Compound, Space group, Case, Method, Remark, Result, experimental value
Ba2MgTe2Cl2, I4/mmm, -, PET-OMAD-S (machine-learned potential), without LO-TO splitting, highest zone-center phonon 234 cm⁻¹, -
TiTaGe, P4/nmm, -, PET-OMAD-S (machine-learned potential), -, highest zone-centre vibration of the computed cell 262.1 cm⁻¹, -
zinc blende AlAs, F-43m, biaxially strained by +1.5% in the (001) plane, DFT (PBEsol), -, volume 23.2 Å³ per atom, unstrained AlAs (F-43m): volume = 22.67 Å³/atom (diffraction)
Al3B2As5, Imm2, -, r2SCAN meta-GGA, without LO-TO splitting, highest zone-center phonon 599 cm⁻¹, -
LaAg2Al2, I4/mmm, +2% uniaxial strain along [110], MACE-MPA-0 (machine-learned potential), without LO-TO splitting, highest zone-center phonon 301 cm⁻¹, -
CsRbWF6, P3m1, -, HSE06 hybrid DFT, -, formation energy -2.65 eV per atom, -
BiBr5ClHgRb, P1, -, LAK, doubtful: it includes the strain energy of another functional's geometry, formation energy -1.14 eV per atom, -
FeMn2Ni, Pmm2, at 4 gigapascals, rev-vdW-DF2, -, density of states within about 0.2 eV of the Fermi level 1.186 states/eV per atom; mean Fermi velocity 2.192 10⁵ m/s, -
Co4MoTi6W, I4/mmm, -, HSE06 hybrid DFT, -, volume 13.8 Å³ per atom, -
C2GeInMo4, P-6m2, -, DFT (PBEsol), without LO-TO splitting, highest zone-center phonon 619 cm⁻¹, -
Al2SSe2, Cc, biaxially strained by -2% in the (010) plane, PET-MAD-S 1.6 (machine-learned potential), -, volume 23.6 Å³ per atom, -
SrCO3, C2/m, -, optB88-vdW, -, computed smallest direct gap 4.364 eV, -
YGaH6, R-3m, "+2% biaxial strain in the (0001) plane, other dimensions held", HSE06 hybrid DFT, -, lowest optical phonon at the zone centre (negative if imaginary) -627.1 cm⁻¹, -
MgZr2Al, I4/mmm, -, HISS+SOC, -, density of states within about 0.2 eV of the Fermi level 0.725 states/eV per atom; mean Fermi velocity 4.178 10⁵ m/s, -
BeCdSe2, Pmn2_1, -, PET-OMat-S (machine-learned potential), -, formation energy -0.65 eV per atom, -
B2CuFeSr, I-4m2, -, HSE06 hybrid DFT, -, density of states within about 0.2 eV of the Fermi level 0.311 states/eV per atom; spin polarisation near the Fermi level -8.20 %; largest spin moment on one atom 2.710 μB, -
Al3P4Tl, P3m1, -, DFT (PBEsol), -, formation energy -0.34 eV per atom, -
Re3S3Se2Te, Cm, -, HSE06+D3(BJ), -, volume 18.4 Å³ per atom, -
HfLi2O6W, R-3, -, TPSSh, -, volume 10.8 Å³ per atom, -
GeNbTa, Fmmm, -, r2SCAN meta-GGA, -, volume 17.3 Å³ per atom, -
O12Ta2Y5, C2/m, -, r2SCAN+D3(BJ)-ATM, -, volume 13.3 Å³ per atom, -
Heusler GdInPd2, -, biaxially strained by +2% in the (001) plane, r2SCAN meta-GGA, -, magnetic moment 1.83 μB per atom, -
BaBi2S4, Cmcm, -, DD-r2SCANH+SOC, -, computed band gap 0.92 eV, -
SiSSe, C2/m, -, r2SCAN+D3(BJ), without LO-TO splitting, highest zone-center phonon 577 cm⁻¹, -